{"formula": "Ruddlesden-Popper strontium orthotitanate", "sg": "I4/mmm", "case": "uniaxial [110] strain of +3%", "measured": "unstrained Sr2TiO4 (I4/mmm): highest zone-centre phonon = 578 cm⁻¹ (powder, Raman)", "xc": "DFT (PBEsol)", "remark": "without LO-TO splitting", "highest optical phonon frequency at Γ [cm⁻¹]": 566}
{"formula": "Cu₃Ni₃Cd₂", "sg": "Pmmm", "case": "fixed Pt₃Ni₃Cd₂ cell", "xc": "DFT (r2SCAN)", "Debye characteristic temperature from elastic data [K]": 281.7}
{"formula": "SiGeO₄", "sg": "I4̄", "xc": "optPBE-vdW", "E_onset (α = 10 μm⁻¹) [eV]": 6.013, "power reflection coefficient at 589 nm [%]": 5.178, "real refractive index (589 nm)": 1.589, "k (589 nm)": 0.000, "real refractive index (193 nm)": 1.975, "k (193 nm)": 0.272}
{"formula": "Zn₄Se₂STe", "sg": "I4̄2m", "xc": "DFT (r2SCAN)", "formation energy [eV/atom]": -0.8}
{"formula": "Sc₄InSeS₂", "sg": "P2/m", "xc": "r²SCAN+rVV10", "mean atomic volume [Å³ per atom]": 20}
{"formula": "TiNb3Co7Cu", "sg": "R3m", "case": "-4.5% uniaxial strain along [11-20], other dimensions held", "xc": "MACE-MPA-0 (machine-learned potential)", "total energy per atom referenced to zero strain [meV/atom]": 29.16, "uniaxial stress (tension positive) [GPa]": -17.30}
{"formula": "Fe₂MnPt", "sg": "Fm3̄m", "xc": "hybrid DFT (HSE06)", "electronic density of states near the Fermi level (within about 0.2 eV) [states/eV per atom]": 0.502, "spin polarisation near the Fermi level [%]": -53.44, "maximum local spin moment [μ_B]": 4.054}
{"formula": "ZrVS₃Se", "sg": "Pm", "xc": "DFT-LDA", "net magnetic moment μ [μB per atom]": 0.2}
{"formula": "Mo4SSe3Te4", "sg": "Cm", "case": "+2.4% shear strain between [010] and [100]", "xc": "r²SCAN+rVV10", "hole effective mass (harmonic mean over directions) [mₑ]": 1.564, "total energy per atom referenced to zero strain [meV/atom]": 0.715, "shear component of the stress tensor [GPa]": 0.410}
{"formula": "Co5PdPt2", "sg": "R3m", "xc": "DFT (PBEsol)", "mean atomic volume [Å³ per atom]": 12}
{"formula": "Fe₆CoNi", "sg": "P6̄m2", "xc": "DFT (PBEsol)", "remark": "doubtful", "spin polarisation near the Fermi level [%]": -7.58}
{"formula": "Hf4MnCu", "sg": "P4/mmm", "xc": "hybrid DFT (HSE06)", "remark": "doubtful: it includes the strain energy of another functional's geometry", "formation energy [eV/atom]": 0.2}
{"formula": "Sc₄FeCu₃", "sg": "Pmmm", "xc": "MACE-MPA-0 (machine-learned potential)", "formation energy [eV/atom]": -0.2}
{"formula": "In5BiS9", "sg": "Cm", "xc": "DFT-LDA", "calculated direct gap E_g,dir [eV]": 1.526}
{"formula": "CrIr₂Ni₉", "sg": "P4/mmm", "xc": "DFT (r2SCAN)", "net magnetic moment μ [μB per atom]": 1.0}
{"formula": "Mg₂Zn₂SSe₂Te", "sg": "Amm2", "xc": "DFT (r2SCAN)", "hole effective mass (harmonic mean over directions) [mₑ]": 0.362, "50th-percentile optical transition energy [eV]": 6.080}
{"formula": "Pb₂Zn₂SSe₃", "sg": "P3m1", "xc": "hybrid DFT (HSE06)", "calculated band-gap energy [eV]": 1.4}
{"formula": "C₅FeO₅", "sg": "C2/c", "case": "3 GPa", "measured": "C5FeO5 (C2/c) at ambient pressure: volume = 16.01 Å³/atom (diffraction)", "xc": "r²SCAN+D3(BJ)", "mean atomic volume [Å³ per atom]": 13}
{"formula": "K₂AuCuTe₂", "sg": "C2/m", "xc": "PBE0-1/3", "calculated direct gap E_g,dir [eV]": 3.417, "50th-percentile optical transition energy [eV]": 6.217}
{"formula": "Ba3Y4O9", "sg": "R3", "case": "+1% biaxial strain in the (10-10) plane", "xc": "DFT (PBEsol)", "mean atomic volume [Å³ per atom]": 17}
{"formula": "LaLuS3", "sg": "Pnma", "xc": "DFT (PBEsol)", "mean atomic volume [Å³ per atom]": 23}
{"formula": "Mg2TiGeO6", "sg": "C2/m", "case": "on the lattice of Mg2SnGeO6", "xc": "hybrid DFT (HSE06)", "calculated direct gap E_g,dir [eV]": 4.054}
{"formula": "LaMn₂Si₂C", "sg": "P4/mmm", "case": "AFM, alternating (001) planes", "xc": "DFT (PBEsol)", "calculated band-gap energy [eV]": 0.0}
{"formula": "Hf₅Sb₄", "sg": "P6₃/mcm", "xc": "DFT (PBEsol)", "formation energy [eV/atom]": -0.5}